First-principles data

[DFT-r2SCAN] orthorhombic Li₃Sr₂Ge₅ [Ibam], (2 1 1) facet: surface energy = 0.63 J/m²
[the study of adsorption in BEEF-vdW (on RPBE's structures)] orthorhombic Sc₃Se [Pnma], (0 3 1) facet, slab: large: spread of the adsorption energy of O over BEEF-vdW's ensemble = 0.39 eV
[r2SCAN+U] orthorhombic TlFeO₃ [Pnma]: shear modulus = 73 GPa, Young's modulus = 192 GPa
[DFT-r2SCAN] orthorhombic niobium oxydibromide (NbOBr₂) [Immm], spin polarization neglected: volume = 25.4 Å³ per atom
[RPBE] tetragonal MgSnSb₂ [I-42d], compare: mixture: volume in RPBE = 36.96 Å³ per atom, formation energy in RPBE = -0.167 eV per atom
[DFT-r2SCAN] MgZn2P2 [P-3m1]: shear modulus = 44 GPa, Young's modulus = 111 GPa
[DFT-r2SCAN] monoclinic TlV₃O₈ [P2₁/m]: volume = 13.7 Å³ per atom; vs observed: volume = 13.55 Å³/atom (diffraction)
[r2SCAN+U] Magnéli phase V₆O₁₁, (1 1 0) facet: surface energy = 1.01 J/m²
[r2SCAN+U] monoclinic CaLaGaTiO₆ [Pc]: volume = 11.5 Å³ per atom
[DFT-r2SCAN] TiCrAs [P-62m]: magnetic moment = 0.70 μB per atom
[DFT-r2SCAN] cubic barium indium niobate (Ba₂InNbO₆) [Fm-3m], (3 1 1) facet: surface energy = 1.25 J/m²
[DFT-r2SCAN] cubic Pd₃Pb [Pm-3m]: density = 12.92 g/cm³, energy above competing phases = -63 meV/atom, cohesive energy = 4.08 eV/atom, states at Fermi level = 0.18 per eV per atom; vs observed: density = 13.32 g/cm³ (synthetic)
[r2SCAN+rVV10] orthorhombic Sc₂TeSe₂ [Immm]: formation energy = -1.76 eV per atom
[r2SCAN+rVV10] CaVO2 [R-3m]: largest atomic moment = 2.11 μB, magnetisation = 0.00 T, lead of parallel spins over the best other order = -186 meV per magnetic atom
[DFT-r2SCAN] Ba5CdTa36O96 [C2]: density = 8.17 g/cm³, energy above competing phases = 10 meV/atom, cohesive energy = 7.25 eV/atom
[DFT-r2SCAN] monoclinic hexavanadium tridecaoxide (V₆O₁₃) [C2/m]: volume = 11.4 Å³ per atom; vs observed: volume = 11.49 Å³/atom (diffraction)